Within DFT (PBEsol), the Ni-Pd compound NiPd5 (Cmmm, No. 65) (remark: without LO-TO splitting) is found to have a top zone-centre optical mode of 234 1/cm.
wolframite NiWO4 (-1% biaxial strain in the (001) plane) was studied in DFT (PBEsol) (remark: not the ground state; without LO-TO splitting), where its top zone-centre optical mode equals 836 1/cm. As measured, unstrained NiWO4 (P2/c) has a highest zone-centre phonon of 887 cm⁻¹ (powder, Raman scattering).
ordered CaCuAs0.5Sb0.5 (P-6m2, No. 187) was studied in HSE06 hybrid DFT (remark: without LO-TO splitting), where its top zone-centre optical mode equals 237 1/cm.
Fe5Sn (P-3m1) was studied in r2SCAN meta-GGA (remark: without LO-TO splitting), where its top zone-centre optical mode equals 302 1/cm.
the Hf-Be compound HfBe2 (P6/mmm, No. 191) was studied in PET-OMat-S (machine-learned potential) (remark: without LO-TO splitting), where its top zone-centre optical mode equals 619 1/cm.
TeCl3 (Cm, No. 8) (at 6 GPa) was studied in r2SCAN+D3(BJ) (remark: without LO-TO splitting), where its top zone-centre optical mode equals 337 1/cm.
Within r2SCAN meta-GGA, Mg2SbN (R-3m, No. 166) (on the lattice of Mg2BiN) (remark: without LO-TO splitting) is found to have a top zone-centre optical mode of 450 1/cm.
Within r2SCAN meta-GGA, K2BeGeCl6 (R3) (remark: without LO-TO splitting) is found to have a top zone-centre optical mode of 721 1/cm.
Within HSE06 hybrid DFT, KTlGeCl6 (F-43m, No. 216) (remark: without LO-TO splitting) is found to have a top zone-centre optical mode of 319 1/cm.
AsF3 (Pna2_1, No. 33) was studied in HSE06+D3(BJ) (remark: without LO-TO splitting), where its top zone-centre optical mode equals 725 1/cm.
Within CHGNet 0.3.0+D3(BJ) (machine-learned potential), Rb3CrO3F3 (R3, No. 146) (remark: without LO-TO splitting) is found to have a top zone-centre optical mode of 846 1/cm.
Within PET-OMAD-S (machine-learned potential), the Zr-Ga compound Zr3Ga (Pmmn, No. 59) (remark: without LO-TO splitting) is found to have a top zone-centre optical mode of 209 1/cm.
Within r2SCAN meta-GGA, the aluminum scandium indium nitride AlSc2In3N6 (P3m1, No. 156) (remark: without LO-TO splitting) is found to have a top zone-centre optical mode of 671 1/cm.
Within DFT (PBEsol), the Nb-Rh-Hg compound NbRh2Hg (I4/mmm, No. 139) (-1% biaxial strain in the (001) plane) (remark: without LO-TO splitting) is found to have a top zone-centre optical mode of 197 1/cm.
Within DFT-LDA, ordered Ga0.75Al0.25As0.5Sb0.5 (Pmm2, No. 25) (remark: without LO-TO splitting) is found to have a top zone-centre optical mode of 358 1/cm.
Within SG4, B2AsN (P-4m2, No. 115) (+0.5% biaxial strain in the (001) plane) (remark: without LO-TO splitting) is found to have a top zone-centre optical mode of 828 1/cm.